Calculated properties

When TeSe$_{3}$ in #167 is calculated with optB88-vdW, the volume is 25.9 Å³/atom.

When K$_{2}$Cs$_{2}$OI$_{2}$ in #139 is calculated with PBEsol, the volume is 38.9 Å³/atom.

When AlLaCaSi in #38 is calculated with HSE06, the volume is 26.8 Å³/atom.

When GaIn$_{3}$Y$_{4}$Se$_{2}$ in #6 is calculated with r²SCAN, the volume is 25.1 Å³/atom.

We ran HSE06 on SrCaPt3Zn in R3m and found that its volume is 19.3 Å³/atom.

We ran PBEsol on WCrMo$_{8}$ in #2 and found that its volume is 15.0 Å³/atom.

We ran CAM-B3LYP on SrGeN$_{2}$O$_{8}$ in #12 and found that its volume is 10.7 Å³/atom.

When BeO (P42/mnm) is measured, the volume is 6.97 Å³/atom (diffraction). We ran MACE-MPA-0+D3(BJ) (machine-learned potential) on beryllium oxide in #136 and found that its volume is 7.1 Å³/atom.

When NiPtSi in #216 is calculated with r²SCAN, the volume is 13.9 Å³/atom.

We ran r²SCAN on Ga$_{8}$AuCuAg$_{2}$ in #139 and found that its volume is 18.3 Å³/atom.

When unstrained SiO2 (Cc) is measured, the volume is 14.65 Å³/atom (diffraction). We ran r²SCAN on silica in #9 (+1.6% (010) biaxial strain) and found that its volume is 15.5 Å³/atom.

We ran r2SCAN+rVV10 on InNiRhHg in #216 and found that its volume is 15.7 Å³/atom.

We ran MS2 on HgBaRbSb in #216 and found that its volume is 37.3 Å³/atom.

We ran HSE06 on cobalt monosilicide in #62 (-1.2% (001) biaxial strain) and found that its volume is 11.0 Å³/atom.

When GaMoAs in #129 is calculated with r²SCAN, the volume is 15.7 Å³/atom.

Measurements on NiAl (Pm-3m) find a volume of 11.96 Å³/atom (diffraction). We ran EAM (force field) on nickel monoaluminide in #198 and found that its volume is 14.2 Å³/atom.